{"formula": "ordered Li2ZrSe1.5S1.5", "sg": "Cm, No. 8", "xc": "r2SCAN meta-GGA", "lowest optical phonon at the zone centre (negative if imaginary) [cm⁻¹]": 51.89, "mean electronic relative permittivity": 5.648, "long-wavelength refractive index (mean over directions)": 2.377}
{"formula": "Mg6Ir2Rh", "sg": "P-3m1, No. 164", "xc": "PET-OMAD-S (machine-learned potential)", "lowest optical phonon at the zone centre (negative if imaginary) [cm⁻¹]": 65.18}
{"formula": "InSnSb", "sg": "F-43m, No. 216", "case": "lattice fixed to that of AgSnSb", "xc": "PBEsol+D3", "lowest optical phonon at the zone centre (negative if imaginary) [cm⁻¹]": 122.1}
{"formula": "CsCu3SSe", "sg": "P3m1", "xc": "r2SCAN meta-GGA", "lowest optical phonon at the zone centre (negative if imaginary) [cm⁻¹]": 58.67, "mean electronic relative permittivity": 4.922, "long-wavelength refractive index (mean over directions)": 2.219}
{"formula": "lithium aluminum iodide", "sg": "I-4, No. 82", "xc": "DFT (PBEsol)", "lowest optical phonon at the zone centre (negative if imaginary) [cm⁻¹]": 28.42, "mean electronic relative permittivity": 3.614, "long-wavelength refractive index (mean over directions)": 1.901, "birefringence (extraordinary less ordinary index)": 0.032}
{"formula": "Ni2CuAl3", "sg": "P-3m1", "xc": "EAM (force field)", "lowest optical phonon at the zone centre (negative if imaginary) [cm⁻¹]": 92.77}
{"formula": "RbNa2AuO2", "sg": "Pnnm, No. 58", "xc": "HSE06 hybrid DFT", "lowest optical phonon at the zone centre (negative if imaginary) [cm⁻¹]": 40.11}
{"formula": "ZrRh2Cu", "sg": "P4/mmm, No. 123", "xc": "DFT (PBEsol)", "lowest optical phonon at the zone centre (negative if imaginary) [cm⁻¹]": 144.2, "resistivity from phonons at 300 K (in the basal plane) [μΩ cm]": 18.24, "resistivity from phonons at 300 K (along c) [μΩ cm]": 27.64, "electron-phonon coupling constant λ": 0.325, "electrons' mean free path at 300 K [nm]": 7.197}
{"formula": "HfAu5", "sg": "P-62m, No. 189", "xc": "DFT (PBEsol)", "lowest optical phonon at the zone centre (negative if imaginary) [cm⁻¹]": 54.56, "resistivity from phonons at 300 K (in the basal plane) [μΩ cm]": 23.66, "resistivity from phonons at 300 K (along c) [μΩ cm]": 14.55, "electron-phonon coupling constant λ": 0.392, "electrons' mean free path at 300 K [nm]": 7.787}
{"formula": "ferroselite (iron diselenide)", "case": "+2% equibiaxial strain in (010)", "xc": "DFT (PBEsol)", "lowest optical phonon at the zone centre (negative if imaginary) [cm⁻¹]": 146.2, "mean lattice thermal conductivity at 300 K [W/(m K)]": 23.11, "mean lattice thermal conductivity at 300 K with a single isotope of each element [W/(m K)]": 27.09, "experiment": "unstrained FeSe2 (Pnnm): thermal conductivity = 7.96 W/(m K) (polycrystal, 99.7% dense, 300 K, less the electrons' part, laser flash)"}
{"formula": "BeAg2SnS4", "sg": "I-42m, No. 121", "xc": "DFT-LDA", "lowest optical phonon at the zone centre (negative if imaginary) [cm⁻¹]": 53.44}
{"formula": "Na3TeF", "sg": "Pm-3m, No. 221", "case": "-1.6% equibiaxial strain in (001)", "xc": "WC", "lowest optical phonon at the zone centre (negative if imaginary) [cm⁻¹]": 102.3}
{"formula": "Sr2Cu2Al", "sg": "Immm, No. 71", "xc": "MACE-MPA-0 (machine-learned potential)", "lowest optical phonon at the zone centre (negative if imaginary) [cm⁻¹]": 79.71}
{"formula": "tetradymite-type Bi2Te2Se", "sg": "R-3m, No. 166", "case": "+1.8% [11-20]/[1-100] shear strain", "xc": "rev-vdW-DF2", "lowest optical phonon at the zone centre (negative if imaginary) [cm⁻¹]": 38.12}
{"formula": "NbRh2Al3", "sg": "P4/mmm, No. 123", "case": "-2% equibiaxial strain in (001)", "xc": "PET-OMat-S (machine-learned potential)", "lowest optical phonon at the zone centre (negative if imaginary) [cm⁻¹]": 108.1}
{"formula": "orthorhombic Sb2Se3", "sg": "Pnma", "xc": "HSE06+D3", "lowest optical phonon at the zone centre (negative if imaginary) [cm⁻¹]": 15.08}